DFT results

- Ag1 Ga1 Pd1 Pt1 (No. 99): HSE density of states N(E) averaged over approximately E<sub>F</sub> ± 0.2 eV 0.217 states/eV per atom, average Fermi velocity 11.29 10⁵ m/s
- LuCuGe (P63/mmc): r²SCAN (remark: without LO-TO splitting) highest-frequency Γ mode without LO–TO splitting 253 cm^-1
- La3 O1 Y1 (No. 221), under an applied pressure of 0.5 GPa: optB88-vdW (remark: without LO-TO splitting) highest-frequency Γ mode without LO–TO splitting 220 cm^-1
- Al4 Ni1 Pd1 Y2 (No. 38), keeping the Y<sub>2</sub>PdAuAl<sub>4</sub> lattice: GGA-PBEsol room-temperature resistivity 38 micro-ohm cm
- Mg1 S6 Se2 Zn7 (No. 156): HSE computed band gap 2.7 eV
- As6 Ge1 Hf4 Pb1 (No. 121): GGA-PBEsol density of states N(E) averaged over approximately E<sub>F</sub> ± 0.4 eV 0.391 states/eV per atom, G<sub>Hill</sub> 47.95 GPa, Young's modulus (Voigt–Reuss–Hill average) 126.3 GPa, highest Γ-point phonon frequency of the simulation cell 256.1 cm^-1, enthalpy of mixing ΔH<sub>mix</sub> from the P-4m2 end members Hf<sub>2</sub>GeAs<sub>3</sub> and Hf<sub>2</sub>PbAs<sub>3</sub> 21.51 meV/atom, ν (Hill average) 0.317
- Fr4 Na4 Se1 Te3 (No. 107), uniaxial strain ε = +3% along [110]: PET-MAD-S 1.6 (machine-learned potential) lowest optical phonon frequency at Γ (imaginary shown as negative) 18.85 cm^-1
- C1 Hf2 (No. 164): r²SCAN (remark: without LO-TO splitting) highest-frequency Γ mode without LO–TO splitting 563 cm^-1
- MnRhPtIn (F-43m): AM05 density of states N(E) averaged over approximately E<sub>F</sub> ± 0.2 eV 0.597 states/eV per atom, average Fermi velocity 4.419 10⁵ m/s, DOS spin polarization near E<sub>F</sub> -21.90 %, maximum atom-resolved spin moment 3.822 Bohr magnetons
- Cl1 Ga1 Se1 (No. 11): SevenNet-0+D3(BJ) (machine-learned potential) (remark: doubtful: it relaxed to a cell whose proportions differ from the given one's by over 8%) lowest optical phonon frequency at Γ (imaginary shown as negative) 56.36 cm^-1
- MgZrCu (P4/nmm): r2SCAN+SOC computed band gap 0.0 eV
- Ca3 La2 (No. 166), under an applied pressure of 2 GPa: GGA-PBEsol computed band gap 0.0 eV
- AlPt3 (Pm-3m): PET-OMat-S (machine-learned potential) volume 15 Å³/atom
- Pb3Sn2S4Se (R3m), -0.8% biaxial strain in the (0001) plane: HSE computed band gap 0.2 eV
- Cu2CoCrO4 (C2/m), -2.4% biaxial strain in the (001) plane: HSE net magnetization 0.0 μB/atom
- 3R-tantalum(IV) selenide (No. 160): rev-vdW-DF2 volume 22 Å³/atom; vs experiment: TaSe2 (P63/mmc): volume = 21.75 Å³/atom (diffraction)